crystal  space group  method  remark  top optical phonon [cm-1]  observed
MnNbC2  P63/mmc  MACE-MPA-0 (machine-learned potential)  without LO-TO splitting  497  -
W5Mo2  C2/m  EAM (force field)  without LO-TO splitting  256  -
SnGe₄Si  P3m1  DFT (PBE)  without LO-TO splitting  366  -
TiCrC2  R-3m  MACE-MPA-0 (machine-learned potential)  without LO-TO splitting  614  -
Hf2TiC3  Cmmm  DFT (PBEsol)  without LO-TO splitting  674  -
PtPdSi₂  P2₁/m  MACE-MPA-0 (machine-learned potential)  without LO-TO splitting  349  -
Ta₂NbSi₆  C222  DFT (PBE)  without LO-TO splitting  397  -
MoSi3C4  P3m1  DFT (PBEsol)  without LO-TO splitting  819  -
MnBiSbTe₄  R3m  PET-OMat-S+D3(BJ) (machine-learned potential)  without LO-TO splitting  166  -
SbVTe₄  Pmn2₁  PET-OMAD-S (machine-learned potential)  without LO-TO splitting  258  -
orthorhombic perovskite MgGeO₃  -  SevenNet-0 (machine-learned potential)  without LO-TO splitting  722  MgGeO3 (R-3): highest zone-centre phonon = 722 cm⁻¹ (powder, Raman and infrared spectroscopy)
Sb4SSeTe4  Cm  PET-MAD-S 1.6+D3(BJ) (machine-learned potential)  without LO-TO splitting  229  -
ordered GaP₀.₈Sb₀.₂  Imm2  DFT (PBE)  without LO-TO splitting  361  -
HfZr2N3  I4/mmm  DFT (PBE)  without LO-TO splitting  496  -
HfMoAs₄  Cm  PET-MAD-S 1.6 (machine-learned potential)  without LO-TO splitting  258  -
NbW3  Cmmm  PET-OMat-S (machine-learned potential)  without LO-TO splitting  225  -